Cd(CH4N2S)2(SCN)2·2H2O (P-1): calculated and measured properties

Volume: expt.: 12.27 Å³/atom (293 K, diffraction) | calculated: r²SCAN+rVV10 11.61 Å³/atom